crystal	space group	method	volume [Å³/atom]	experiment
lithium calcium antimonide LiCa2Sb	P6_3/mmc	PBE	31.9	-
strontium ruthenium copper arsenide Sr2RuCu3As4	C222	r2SCAN	19.7	-
NaTi2O4	Imma	r2SCAN	11.3	NaTi2O4 (Pnma): volume 10.51 Å³/atom (diffraction)
KCuZrS3	Cmcm	r2SCAN	21.6	-
Sr3Al2Bi4 intermetallic	C2/c	PBE	35.5	-
uranium tantalum silicide UTa5Si3	C222	PBE	16.9	-
erlichmanite (osmium disulfide)	-	PBE	15.1	volume 14.79 Å³/atom (diffraction)
niobium selenide Nb2Se	C2/m	r2SCAN	18.8	volume 18.51 Å³/atom (diffraction)
YbCN2	R-3m	r²SCAN+rVV10	14.0	-
rubidium titanium fluoride RbTiF5	P6_3/m	r²SCAN+U	16.8	-
Na3PO4 (trisodium phosphate)	Pmn2_1	r2SCAN	13.6	-
potassium iron nitride KFe2N2	I4/mmm	r2SCAN	13.7	-